First-principles data

W2MoReTe8 [Pm], +1.6% biaxial strain in the (001) plane, other dimensions held | PBE+D3(BJ) | density of states within about 0.4 eV of the Fermi energy 0.416 states/eV per atom | strain energy Es 6.930 meV per atom | average in-plane normal stress (+ tensile, − compressive) 2.800 GPa
cubic perovskite calcium metastannate | PBE0@PBE | calculated Eg^dir 5.688 eV
Sn2SbAuSe5 [P3m1] | PET-OMAD-S (machine-learned potential) | ΔEf -0.23 eV atom⁻¹
ScLi2 [I4/mmm] | PET-OMat-S (machine-learned potential) (remark: without LO-TO splitting) | highest Γ-point phonon frequency 369 cm^-1
InB3N4 [Pmm2] | vdW-DF-cx | density of states within about 0.2 eV of the Fermi energy 0.123 states/eV per atom
dibarium stannate [Pnma] | SevenNet-0 (machine-learned potential) | cell volume per atom 20.0 Å³ per atom; vs measured: Ba2SnO4 (I4/mmm): volume = 16.17 Å³/atom (diffraction)
In4Ga4SSe7 [Pm] | HSE06@PBE | calculated band-gap energy 1.13 eV
palladium, at 2.5 GPa | WC | density of states within about 0.2 eV of the Fermi energy 2.099 states/eV per atom | mean magnitude of the group velocity on the Fermi surface 3.017 10⁵ m/s
KLiTaNbO6 [R3] | HSE06@PBE | calculated Eg^dir 4.414 eV
RbCd2AsSe [I-4m2] | PBE | ΔEf -0.46 eV atom⁻¹
titanium(IV) oxide [P6_222] | PET-OMat-S (machine-learned potential) | cell volume per atom 20.2 Å³ per atom; vs measured: TiO2 (P42/mnm): volume = 10.39 Å³/atom (300 K, diffraction)
Y3Si6N11 [P4bm], +1.5% biaxial strain in the (001) plane | MACE-MPA-0+D3(BJ) (machine-learned potential) | strain energy Es 5.857 meV per atom | average in-plane normal stress (+ tensile, − compressive) 5.192 GPa
Pb2BiTaO6 [Pmm2], at 1.5 GPa | r²SCAN | calculated band-gap energy 1.65 eV
MnSe2 [Pa-3] | LDA | total magnetic moment per atom 0.34 μB/atom; vs measured: MnSe2 (P-3m1): saturation moment per atom = 1.3 μB (monolayer, film, approximate, MBE-grown on GaSe-seeded GaAs)
L12 trinickel silicide | vdW-DF-C09 (remark: doubtful) | density of states within about 0.2 eV of the Fermi energy 0.456 states/eV per atom
WVSi2 [Pmm2], +2.4% biaxial strain in the (010) plane | r2SCAN+rVV10 | calculated band-gap energy 0.00 eV
NiPdSi2 [P2_1], +3% biaxial strain in the (100) plane | PBEsol | cell volume per atom 12.9 Å³ per atom
In5AlP6 [P-4m2], at 6 GPa | PBEsol | cell volume per atom 22.8 Å³ per atom
β-tridymite silicon(IV) oxide, -1.2% uniaxial strain along [11-20] | r²SCAN | strain energy Es 1.311 meV per atom | tension-positive uniaxial stress -1.943 GPa
La4TiCAs4 [P-6m2], at 6 GPa | PBEsol (remark: doubtful) | density of states within about 0.2 eV of the Fermi energy 0.329 states/eV per atom
PtCu5 [Cmmm], +2% uniaxial strain along [001] | r²SCAN | cell length a 3.676 Å | b-axis length 10.67 Å | lattice parameter c 3.748 Å | ρ 11.59 g/cm³ | average nearest-neighbor distance ⟨dNN⟩ 2.530 Å | shortest Pt nearest-neighbour distance 2.591 Å
ordered Mg0.5Zn0.5O [P4/mmm], -1.5% biaxial strain in the (001) plane | PBEsol | wavenumber of the lowest-lying optical phonon at the Brillouin zone centre (negative if imaginary) 189.6 cm^-1 | average high-frequency dielectric constant 4.225 | n∞ (orientational average) 2.055 | Δn (ne − no) 0.017
V3GeSe8, ultrathin sheet, +4.8% biaxial strain in its plane | revPBE | calculated band-gap energy 0.00 eV
ordered Sn0.1Si0.4Ge0.5 [I-4m2], +3% biaxial strain in the (001) plane, other dimensions held | HSE06 | calculated Eg^dir 0.715 eV